formula & space group & case & theory & remark & result & experimental value \\
\hline
chrysoberyl (BeAl2O4) & - & on the r2SCAN structure & an optimally tuned hybrid & - & calculated VBM–CBM gap 10.15 eV & band gap = 9.0 eV (chrysoberyl, single crystal) \\
orthorhombic Ag2VI3O11 & Pbca, No. 61 & - & PBE+D3 & - & formation enthalpy -0.69 eV atom⁻¹ & - \\
LaOBr & P4/nmm & - & revTPSS & - & formation enthalpy -3.07 eV atom⁻¹ & - \\
cadmium ferrite (CdFe2O4) & - & - & B3LYP & - & calculated VBM–CBM gap 3.31 eV & band gap = 2.3 eV (n-type electrode) \\
monoclinic Bi2Hg3S2Cl8 & C2/m, No. 12 & - & B3LYP & - & volume 29.9 Å³/atom & volume = 26.40 Å³/atom (293 K, diffraction) \\
CaO & - & - & BLYP & - & formation enthalpy -3.14 eV atom⁻¹ & formation enthalpy = -635 kJ/mol (298 K, Kubaschewski thermochemical tables) \\
FeB-type YPt & Pnma & - & optB86b-vdW & - & volume 21.8 Å³/atom & - \\
baddeleyite (ZrO2) & - & - & r²SCAN+D3 & - & orientation-averaged shear modulus G 93.0 GPa; effective isotropic Young modulus Y 237 GPa; isotropic Poisson ratio ν 0.274; single-crystal elastic constant C11 309 GPa; single-crystal elastic constant C12 174 GPa; single-crystal elastic constant C13 75.7 GPa & shear modulus = 97 GPa (baddeleyite), Young's modulus = 250 GPa (monoclinic), Poisson's ratio = 0.3 (monoclinic, ceramic) \\
cubic TlI & - & - & r²SCAN0 & - & volume 38.2 Å³/atom & volume = 36.99 Å³/atom (diffraction) \\
trigonal RbFeMo2O8 & P-3m1, No. 164 & - & r²SCAN+D3 & D3 may have made this false; without LO-TO splitting & highest phonon wavenumber at q = 0 (without LO–TO splitting) 972 cm-1 & - \\
cubic CaB6 & Pm-3m, No. 221 & - & DFT-PBE & - & formation enthalpy -0.41 eV atom⁻¹ & formation enthalpy = -28.6 kcal/mol (298 K) \\
isoferroplatinum (FePt3) & - & - & revTPSS & - & volume 14.3 Å³/atom & volume = 14.42 Å³/atom (diffraction) \\
gamma-CsPbI3 & Pnma & - & vdW-DF-cx & - & volume 46.3 Å³/atom & volume = 44.39 Å³/atom (293 K, diffraction) \\
Ta2AlC MAX phase & - & - & revPBE & - & bulk modulus K 190 GPa & bulk modulus = 251 GPa (MAX phase) \\
diamond cubic Si & Fd-3m & - & revPBE & - & longitudinal sound speed cl 8.66 km/s; transverse sound velocity vt 5.25 km/s; TD 627 K & longitudinal speed of sound = 8433 m/s (diamond structure), transverse speed of sound = 5.84 km/s, Debye temperature = 649 K (0 K, from elastic constants) \\
C15 GdFe2 & Fd-3m & - & r²SCAN+D3 & - & magnetic moment per atom 1.12 μ_B/atom & saturation moment per atom = 1.309 μB (polycrystal, 5 K, SQUID magnetometry) \\
Ca2N & R-3m & - & DFT-PBEsol & - & orientation-averaged shear modulus G 15.8 GPa; effective isotropic Young modulus Y 41.5 GPa; isotropic Poisson ratio ν 0.310; single-crystal elastic constant C11 106 GPa; single-crystal elastic constant C12 29.3 GPa; single-crystal elastic constant C13 6.0 GPa & - \\
dolomite CaMg(CO3)2 & R-3, No. 148 & - & RPBE, Reuss's bound, as under hydrostatic pressure & - & bulk modulus K 74 GPa & bulk modulus = 94.9 GPa (dolomite, single crystal, 298 K, adiabatic) \\
rock-salt YbS & - & - & RPBE & without LO-TO splitting & highest phonon wavenumber at q = 0 (without LO–TO splitting) 195 cm-1 & zone-centre TO phonon = 199 cm⁻¹ (IR) \\
cubic Co3Al2Si3O12 & Ia-3d, No. 230 & - & r²SCAN+rVV10 & - & Co spin magnetic moment ms 2.63 μB & - \\
calcite-type VBO3 & - & - & PBE+U & - & unit-cell parameter a 4.663 angstrom; cell length c 14.763 angstrom & a = 4.573, c = 14.32 Å (diffraction) \\
orthorhombic BaAg2SnS4 & I222, No. 23 & - & revPBE & - & formation enthalpy -0.75 eV atom⁻¹ & - \\
rutile-type CoF2 & - & - & PBE+U & - & Co spin magnetic moment ms 2.62 μB & ordered moment = 2.57 μB (for Co, at a low temperature) \\
CrB & Cmcm & on the r2SCAN structure & RPA & - & energy of cohesion 5.09 eV atom⁻¹ & - \\